Calculated properties

compound	space group	case	method	cell volume per atom [Å³ per atom]	measured
ZrNbSi2	Immm	-	PBEsol	16.5	-
BN	Fmm2	-	rev-vdW-DF2	8.9	BN (F-43m): volume 5.91 Å³/atom (diffraction)
GeSi6C	Pm	-	PBEsol	17.5	-
MnFe2Ni9	P-3m1	(0001) in-plane biaxial strain of +4.5%	PBE	11.9	-
La3Ti2N3O4	Immm	-	PET-OMAD-S (machine-learned potential)	13.2	-
WSSe	P3m1	+0.8% biaxial strain in the (0001) plane	PBE+D3(BJ)	18.8	-
Cd5ZnS5Se	P3m1	under an applied pressure of 0.5 GPa	Stillinger-Weber (force field)	24.2	-
MgCuSSe	Pmm2	-	PBE	22.1	-